DFT results

[LDA] rhombohedral Ge3 Si5 Sn2 (R3m) (remark: without LO-TO splitting): top zone-centre optical mode = 463 cm^-1
[GGA-PBEsol] trigonal Al2 As1 P1 (P3m1), -1.6% uniaxial strain along [0001] (remark: without LO-TO splitting): top zone-centre optical mode = 422 cm^-1
[PBE+D3] In2SeS, sheet (remark: without LO-TO splitting): top zone-centre optical mode = 267 cm^-1
[PET-OMAD-S (machine-learned potential)] FeB-type HfSi (remark: without LO-TO splitting): top zone-centre optical mode = 395 cm^-1
[SevenNet-l3i5 (machine-learned potential)] tetragonal Ge2 Ta1 (I4/mmm), on the lattice of WGe2 (remark: without LO-TO splitting): top zone-centre optical mode = 243 cm^-1
[vdW-DF-cx] beta-GaSe (P6_3/mmc), +1.6% biaxial strain in the (0001) plane (remark: without LO-TO splitting): top zone-centre optical mode = 295 cm^-1 [lab value: unstrained GaSe (hexagonal layered (beta), P63/mmc): highest zone-centre phonon 306.4 cm⁻¹ (single crystal, Raman scattering)]
[GGA-PBEsol] rhombohedral As6 In7 P1 (R3) (remark: without LO-TO splitting): top zone-centre optical mode = 304 cm^-1
[GGA-PBE] rhombohedral As1 Bi1 Ga1 In1 (R3m) (remark: without LO-TO splitting): top zone-centre optical mode = 218 cm^-1
[PET-OMat-S (machine-learned potential)] cubic Al2 Co1 Cu1 (Fm-3m) (remark: without LO-TO splitting): top zone-centre optical mode = 312 cm^-1
[SevenNet-0 (machine-learned potential)] CaYSbS (P4/mmm) (remark: without LO-TO splitting): top zone-centre optical mode = 214 cm^-1
[r²SCAN] tetragonal As2 Ga3 Sb1 (I-4m2) (remark: without LO-TO splitting): top zone-centre optical mode = 254 cm^-1
[GGA-PBEsol] cotunnite-type SrH2 (remark: without LO-TO splitting): top zone-centre optical mode = 1059 cm^-1
[PET-MAD-S 1.6 (machine-learned potential)] tetragonal S1 Si1 Zr1 (P4/nmm), -0.8% uniaxial strain along [100] (remark: without LO-TO splitting): top zone-centre optical mode = 330 cm^-1 [lab value: unstrained S1 Si1 Zr1 (tetragonal PbFCl-type, P4/nmm): highest zone-centre phonon 347 cm⁻¹ (single crystal, 300 K, Raman spectroscopy)]
[PET-OMAD-S (machine-learned potential)] TaNbP2 (Imm2), +3% biaxial strain in the (001) plane (remark: without LO-TO splitting): top zone-centre optical mode = 371 cm^-1
[GGA-PBEsol] monoclinic O4 Si1 Zr1 (P2_1/c), on the lattice of GeSiO4 (remark: without LO-TO splitting): top zone-centre optical mode = 1030 cm^-1 [lab value: unstrained O4 Si1 Zr1 (zircon, tetragonal, I41/amd): highest zone-centre phonon 1008 cm⁻¹ (Raman spectroscopy)]
[PET-MAD-S 1.6 (machine-learned potential)] trigonal Al5 N6 Sc1 (P3m1) (remark: without LO-TO splitting): top zone-centre optical mode = 844 cm^-1
[GGA-PBEsol] ScGaN2 (P4/mmm) (remark: without LO-TO splitting): top zone-centre optical mode = 552 cm^-1
[GGA-PBEsol] FeSi-type RuSi (remark: without LO-TO splitting): top zone-centre optical mode = 449 cm^-1
[GGA-PBEsol] rock salt NaF (remark: without LO-TO splitting): top zone-centre optical mode = 245 cm^-1 [lab value: highest zone-centre phonon 250.5 cm⁻¹]
[PET-OMat-S (machine-learned potential)] tetragonal Ni2 Pd1 Ru1 Si8 (P4/mmm) (remark: without LO-TO splitting): top zone-centre optical mode = 400 cm^-1
[rigid-ion Morse (force field)] orthorhombic O4 Ti1 Zr1 (Cmmm), +1.5% shear strain between [100] and [010] (remark: without LO-TO splitting): top zone-centre optical mode = 910 cm^-1 [lab value: unstrained O4 Ti1 Zr1 (alloy, Pbcn): highest zone-centre phonon 799 cm⁻¹ (Raman spectroscopy)]
[rigid-ion Morse (force field)] cubic Al4 Mg1 O8 Zn1 (F-43m) (remark: without LO-TO splitting): top zone-centre optical mode = 951 cm^-1
[r²SCAN] MoRu (P4/mmm) (remark: without LO-TO splitting): top zone-centre optical mode = 212 cm^-1
[GFN1-xTB (tight binding)] orthorhombic Al1 As3 Ga2 (Imm2), +2% biaxial strain in the (001) plane (remark: without LO-TO splitting): top zone-centre optical mode = 310 cm^-1